DFT results

compound & functional & length of lattice vector a [angstrom] & experiment \\
\hline
full-Heusler Pd₂HfIn & DFT-HSE06 & 6.554 & a = 6.534 Å (polycrystal, powder X-ray diffraction) \\